Simulation summary

rVV10 predicts that scandium(I) chloride [R-3m] has a density of states within about 0.2 eV of the Fermi level of 1.833 states/eV per atom and a mean Fermi velocity of 0.905 10⁵ m/s.

r²SCAN gives a neutral Y vacancy (V_Y) in YRhBi2 [P4/nmm] (32-atom supercell) a mean outward shift of the defect site's first shell of neighbours of -0.017 Å and a largest shift of a host atom of 0.198 Å.

HSE06 predicts that the (100) facet of Hg3Zn2Te5 [Imm2] (t_film = 6.7 Å) has an electron affinity of 3.69 eV.

HSE12+SOC predicts that the (0001) facet of Rh3Al4 [R-3m] (t_film = 20.2 Å) (remark: doubtful: it includes the strain energy of another functional's geometry) has a surface energy of 1.61 J/m².

HSE06 predicts that the (001) facet of HfZr5In6 [Immm] (t_film = 19.8 Å) has a work function of 3.91 eV.

r²SCAN+D3(BJ) gives Te4Bi3AsCl4 [Cm] a formation energy of -0.63 eV per atom.

HSE06 gives KAgReBr3Cl3 [P1] (remark: doubtful) a calculated band gap of 2.45 eV.

HSE06 predicts that Na4In3RhSe8 [R-3m] has a mean electron effective mass of 0.39 electron masses.

r²SCAN+rVV10 predicts that a sheet of SnGeSe2 [P21/m] (1 layer) has a cleavage energy of 0.49 J/m².

HSE06 gives SrPt3Si2 [P6/mmm] a density of states within about 0.4 eV of the Fermi level of 0.382 states/eV per atom.

HSE06 predicts that Hg at the Zn position (Hg_Zn) in MgZn2O3 [I4/mmm] (1 of 10 replaced) has a calculated widest gap near the Fermi level of 2.433 eV and a calculated gap between filled and empty levels of 2.433 eV. In experiments on MgZn2O3 (alloy, P63mc), the band gap is 3.99 eV (film, optical transmission).

HSE06 gives the (100) facet of AuAsTe [C2/m] (t_film = 11.8 Å) a work function of 4.76 eV.

PET-OMAD-S (machine-learned potential) gives As at the S position (As_S) (site 3 of 3) in TiSn3S7Se [R3m] (1 of 14 replaced) a substitution energy of 1.48 eV.

MACE-MPA-0 (machine-learned potential) gives Ti2GaSn3 [Pm] a volume of 19.6 Å³ per atom.

BLYP predicts that the (11-20) facet of IrCo4Ag3 [P3m1] (t_film = 4.0 Å) has a work function of 3.87 eV.

RS-DDH predicts that lanthanum lutetium oxide [C2/m] has a calculated band gap of 6.01 eV. In experiments on LaLuO3 (perovskite, Pnma), the optical gap is 5.6 eV.